DFT results

## iron (Fe) [I4/mmm]
DFT (PBE) results
volume: 10.8 Å³/atom
observed: Fe (Im-3m): volume 11.64 Å³/atom (10 K, diffraction)

## Al2PAs [R3m], uniaxial [11-20] strain of -0.75%
mBJ results
calculated band gap: 2.08 eV

## niobium vanadium carbide NbVC [P4/nmm]
LAK results
density of states within about 0.2 eV of the Fermi level: 0.388 states/eV per atom

## Sb2Se2Te [R-3m]
hybrid DFT (HSE06) results
calculated smallest direct gap: 0.417 eV

## AgAlO2 [R3m], at 4.5 GPa
DFT (LDA) results
hole mass (harmonic mean over directions): 1.107 m_e

## sodium manganese fluoride NaMnF4 [P2_1/c]
DFT (r2SCAN) results
net moment: 0.67 μB/atom

## europium iridium arsenide Eu4Ir7As6 [Im-3m]
PBE+U results
volume: 18.6 Å³/atom

## SnSi3CGe3 [Cm], biaxial ε∥ = -0.75%, (001) plane
GFN1-xTB (tight binding) results
volume: 20.0 Å³/atom

## beta-NbRu
DFT (PBE) results
volume: 15.9 Å³/atom
observed: volume 16.14 Å³/atom (diffraction)

## BaPd2SbBi [Pmm2], -1.2% biaxial strain in the (001) plane
DFT (PBE) results
volume: 25.8 Å³/atom

## indium tungsten oxide In6WO12 [R-3], uniaxial [11-20] strain of +2%
DFT (r2SCAN) results
energy relative to the unstrained cell: 2.270 meV/atom
uniaxial stress, positive in tension: 3.077 GPa

## CdMnSeTe [R3m], +2% strain along the [0001] axis, no transverse cell relaxation
PBE+U results
remark: not the ground state
hole mass (harmonic mean over directions): 0.179 m_e
largest spin moment on one atom: 4.593 μB

## copper cobalt nickel fluoride Cu2CoNiF6 [R-3]
PBE+U results
calculated gap between filled and empty bands at the mesh's k-points, which can be wider than the band gap (0 if under 0.1 eV): 0.32 eV

## niobium mononitride (NbN) [P6_3/mmc], lattice fixed to that of ZrN
DFT (LDA) results
density of states within about 0.2 eV of the Fermi level: 0.347 states/eV per atom

## lutetium bismuth titanium oxide LuBiTi2O6 [P4/mmm], P = 4 GPa
DFT (LDA) results
density of states within about 0.2 eV of the Fermi level: 0.577 states/eV per atom

## beryllium zinc telluride Be3ZnTe4 [R3m]
DFT (PBEsol) results
static permittivity: 9.2